YPtSb (F-43m): calculated and measured properties

Longitudinal speed of sound: measured: 4.409 km/s (polycrystal, 92.4% dense, ultrasonic pulse echo) | calculated: SevenNet-l3i5 (machine-learned potential) 4.019 km/s; SevenNet-l3i5+D3(BJ) (machine-learned potential) 4.102 km/s; r2SCAN+rVV10 4.39 km/s; DFT-PBE 4.131 km/s; PET-OMAD-S (machine-learned potential) 4.25 km/s; DFT (r2SCAN) 4.345 km/s; DFT-PBEsol 4.329 km/s; DFT (LDA) 4.385 km/s
Hole mobility at 300 K: measured: 164 cm²/(V s) (polycrystal, 92.4% dense, 1.8e+19 carriers per cm³, 300 K, Hall mobility, van der Pauw Hall effect); 300 cm²/(V s) (350 K, Hall mobility, Hall effect) | calculated: PBEsol on HSE06 bands+SOC 1850 cm²/(V s)
Debye temperature: measured: 283 K (polycrystal, 92.4% dense, from elastic constants, from ultrasonic pulse-echo speeds of sound) | calculated: DFT (r2SCAN) 273 K; PET-OMAD-S (machine-learned potential) 271 K; SevenNet-l3i5+D3(BJ) (machine-learned potential) 239.6 K; DFT-PBEsol 273.1 K; DFT-PBE 258.3 K; r2SCAN+rVV10 276.8 K; SevenNet-l3i5 (machine-learned potential) 232.2 K; DFT (LDA) 277.7 K
Transverse speed of sound: measured: 2.512 km/s (polycrystal, 92.4% dense, ultrasonic pulse echo) | calculated: DFT-PBE 2.249 km/s; DFT-PBEsol 2.344 km/s; SevenNet-l3i5 (machine-learned potential) 2.012 km/s; DFT (r2SCAN) 2.365 km/s; PET-OMAD-S (machine-learned potential) 2.329 km/s; DFT (LDA) 2.362 km/s; r2SCAN+rVV10 2.388 km/s; SevenNet-l3i5+D3(BJ) (machine-learned potential) 2.052 km/s